{"compound": "CaReO4Cl·2H2O", "space_group": "Cmcm", "method": "r2SCAN shifted to the HSE06 gap", "refractive index na at 589 nm": 1.81, "refractive index nb at 589 nm": 1.81, "refractive index at 589 nm for light polarized along c": 1.80}
{"compound": "3R-NbSe2", "method": "HSE06", "calculated bandgap [eV]": 0.00, "experimental value": "NbSe2 (2H, P63/mmc): band gap = 0 eV (a metal, no gap)"}
{"compound": "RuNi14Co", "space_group": "Amm2", "method": "r²SCAN", "Co 3d PDOS at EF (states/eV/Co atom)": 0.92, "Ni 3d PDOS at EF (states/eV/Ni atom)": 1.01, "Ru 4d PDOS at EF (states/eV/Ru atom)": 0.71}
{"compound": "PdZrMg2", "space_group": "F-43m", "method": "r²SCAN", "DOS at EF [per eV per atom]": 0.16}
{"compound": "V4Cr", "space_group": "R-3m", "method": "r²SCAN", "E_form [eV atom⁻¹]": 0.02}
{"compound": "C15H21BrO", "space_group": "P21", "method": "r2SCAN+rVV10", "main component Vzz of the EFG tensor at O [×10²¹ V/m²]": -17.9, "η of the EFG at O": 0.31, "O quadrupolar coupling magnitude [MHz]": 11.1, "frequency of the uppermost O NQR line [MHz]": 3.26, "main component Vzz of the EFG tensor at Br [×10²¹ V/m²]": 66.2, "η of the EFG at Br": 0.01}
{"compound": "CsRuS2O8", "space_group": "R-3", "method": "HSE06", "calculated bandgap [eV]": 2.66}
{"compound": "Pd4Zr3", "space_group": "R-3", "method": "r²SCAN", "main component Vzz of the EFG tensor at Zr [×10²¹ V/m²]": -2.44, "η of the EFG at Zr": 0.22, "Zr quadrupolar coupling magnitude [MHz]": 10.4, "frequency of the uppermost Zr NQR line [MHz]": 3.08}
{"compound": "WCa2SrN4", "space_group": "Pmn21", "method": "HSE06", "calculated Eg^dir [eV]": 3.76, "calculated band gap including spin-orbit coupling [eV]": 3.73, "calculated minimum direct band gap with spin-orbit coupling [eV]": 3.76}
{"compound": "FeCrGeSe4", "space_group": "P4122", "method": "r²SCAN", "4p orbital population per Ge atom (occupied states)": 2.1, "4p orbital population per Se atom (occupied states)": 4.6, "barycentre of the filled part of the Se 4p band referenced to the Fermi energy [eV]": -3.63}
{"compound": "AgZrHf2", "space_group": "P4/mmm", "method": "r²SCAN", "resistivity × MFP, worst axis [×10⁻¹⁶ Ω m²]": 24.9}
{"compound": "PuK2RbI8", "space_group": "P-1", "method": "r2SCAN+U", "total magnetic moment per atom [μ_B/atom]": 0.00}
{"compound": "Zr2AgLi3S6", "space_group": "C2/m", "method": "r²SCAN", "effective mass of holes in the c direction [mₑ]": 0.39, "hole effective mass along the b axis [mₑ]": 1.1, "mh* (⊥ bc plane) [mₑ]": 22}
{"compound": "ZnBa2Ge3", "space_group": "P63/mmc", "method": "r²SCAN", "minimum Zn–Ge interatomic distance [Å]": 2.52, "nearest-neighbour Ge–Ge distance [Å]": 2.67, "minimum Ba–Ge interatomic distance [Å]": 3.31}
{"compound": "BiZnAu4La2", "space_group": "P-3m1", "method": "r²SCAN", "average Bader volume per La atom [Å3]": 21.8, "average Bader volume per Au atom [Å3]": 25.5, "average Bader volume per Zn atom [Å3]": 17.6, "average Bader volume per Bi atom [Å3]": 29.1}
{"compound": "PuThO4", "space_group": "R-3m", "method": "r2SCAN+U", "E_form [eV atom⁻¹]": -3.94}
{"compound": "NiMoGe", "space_group": "Pnma", "method": "r²SCAN", "E_form [eV atom⁻¹]": -0.18}
{"compound": "Ga3RuNi2", "space_group": "P4/mmm", "method": "r²SCAN", "unscreened Drude plasma frequency ħω_p [eV]": 5.36, "lowest principal unscreened plasma frequency [eV]": 3.84, "ħω of the lowest plasmon [eV]": 19.24, "plasmonic figure of merit −ε′/ε″ at 633 nm": 0.16, "solar energy absorption of an opaque layer [%]": 43, "daylight transmittance of a 10 nm film [%]": 33}
{"compound": "SnBaSi2O6", "space_group": "Cmcm", "method": "r2SCAN shifted to the HSE06 gap", "refractive index na at 589 nm": 1.85, "refractive index nb at 589 nm": 1.82, "refractive index at 589 nm for light polarized along c": 1.86}
{"compound": "PaBaPO2", "space_group": "P4mm", "method": "r²SCAN", "electron DOS mass mde [mₑ]": 9.0, "NC (300 K) [cm^-3]": 6.8e+20, "energy separation between the two lowest conduction bands [eV]": 0.01, "valence-band hole effective mass [mₑ]": 0.76, "mh* (DOS) [mₑ]": 1.5, "NV (300 K) [cm^-3]": 4.4e+19}
{"compound": "Ba2LaRhO6", "space_group": "C2/m", "method": "r²SCAN", "cell volume per atom [Å3/atom]": 15.6}
{"compound": "CrGaCuO4", "space_group": "P4122", "method": "HSE06", "largest unsigned sphere-projected magnetic moment among chromium sites [Bohr magnetons]": 2.45, "largest unsigned sphere-projected magnetic moment among copper sites [Bohr magnetons]": 0.76}
{"compound": "Ti2K2Se5", "space_group": "C2/c", "method": "r2SCAN+rVV10", "Ti quadrupolar coupling magnitude [MHz]": 11.9, "frequency of the uppermost Ti NQR line [MHz]": 2.50}
{"compound": "Fe3Pt4Ag", "space_group": "P4/mmm", "method": "r²SCAN", "remark": "metallic, and in good metals electrons carry most of the heat", "κe at 300 K (Wiedemann–Franz, PBEsol) [W m⁻¹ K⁻¹]": 140, "bulk-to-shear modulus ratio": 2.91, "longitudinal elastic wave velocity (vl) [km s⁻¹]": 4.38, "transverse sound velocity [km s⁻¹]": 2.12, "mean acoustic wave velocity [km s⁻¹]": 2.39, "Debye temperature [K]": 291, "glass limit of κ_lat [W m⁻¹ K⁻¹]": 0.81}
{"compound": "C26H16N2S2", "space_group": "P-1", "method": "r2SCAN+rVV10", "effective mass of electrons [mₑ]": 1.50}
{"compound": "SrLaMn2O6", "space_group": "Imm2", "method": "r2SCAN+U", "total magnetic moment per atom [μ_B/atom]": 0.70}
{"compound": "cubic SnMg2", "method": "r²SCAN", "cell volume per atom [Å3/atom]": 25.8, "experimental value": "volume = 25.73 Å³/atom (diffraction)"}
{"compound": "Cu2FrCl6", "space_group": "C2/m", "method": "r2SCAN+rVV10", "hole eff. mass (3° from c) [mₑ]": 2.8, "hole effective mass at 3 degrees from the direction perpendicular to the bc plane [mₑ]": 16}
{"compound": "CdBiSe2I", "space_group": "C2/m", "method": "r2SCAN shifted to the HSE06 gap + spin-orbit coupling", "n(0)": 3.21, "optical permittivity ε_opt": 10.3, "refractive index n (λ = 589 nm)": 4.13, "static electronic birefringence": 0.394, "birefringence at 589 nm": 0.994, "direct optical absorption onset E_onset at 1 μm⁻¹ [eV]": 1.70}
{"compound": "IrRh2ScB", "space_group": "P4/mmm", "method": "r²SCAN", "Sc 3d PDOS at EF (states/eV/Sc atom)": 0.037, "Rh 4d PDOS at EF (states/eV/Rh atom)": 1.01, "Ir 5d PDOS at EF (states/eV/Ir atom)": 0.81, "B 2p PDOS at EF (states/eV/B atom)": 0.019}
{"compound": "Ni4Pt5Ag", "space_group": "P4/mmm", "method": "r²SCAN", "Ni-site μ_spin magnitude (incl. SOC) [Bohr magnetons]": 0.97, "total ms (with SOC) [μB per formula unit]": 5.26}
{"compound": "RhTl2NaCl6", "space_group": "Fm-3m", "method": "r2SCAN+rVV10", "average Bader volume per Na atom [Å3]": 8.2, "average Bader volume per Tl atom [Å3]": 31.0, "average Bader volume per Rh atom [Å3]": 12.8, "average Bader volume per Cl atom [Å3]": 27.2}